{"compound": "La2Mg3Cd5 intermetallic", "space_group": "#38", "method": "vdW-DF-C09", "average volume per atom [Å³ per atom]": 25.1}
{"compound": "BiFeO3 (BFO)", "space_group": "#161", "system": "without spin polarization", "method": "PBEsol", "remark": "doubtful", "relative energy vs. the run started from ferromagnetic order [meV per Fe atom]": 472.9}
{"compound": "iridium boride Ir2B3", "space_group": "#12", "system": "uniaxially strained by -1.5% along [001]", "method": "PBE", "density of states within about 0.2 eV of the Fermi energy [states/eV per atom]": 0.306}
{"compound": "Al8NAs4Sb3", "space_group": "#156", "system": "at p = 1 GPa", "method": "PBEsol", "average volume per atom [Å³ per atom]": 23.1}
{"compound": "FeSi-type ruthenium monosilicide", "space_group": "#198", "system": "+1.5% (001) biaxial strain, out-of-plane dimension fixed", "method": "PBEsol", "strain energy per atom [meV/atom]": 8.719, "average in-plane stress (tensile positive) [GPa]": 6.931}
{"compound": "Mn2P (dimanganese phosphide)", "space_group": "#189", "system": "in the ferromagnetic phase", "method": "PBE", "average volume per atom [Å³ per atom]": 11.6, "measured": "Mn2P (P-62m): volume = 12.26 Å³/atom (diffraction)"}
{"compound": "SrAl2HfO6", "space_group": "P4/mmm", "method": "PBEsol", "calculated lowest direct bandgap [eV]": 2.721}
{"compound": "Sn3Ge3N8", "space_group": "#166", "system": "under biaxial strain of +2.25% in the (0001) plane", "method": "SevenNet-0 (machine-learned potential)", "average volume per atom [Å³ per atom]": 12.4}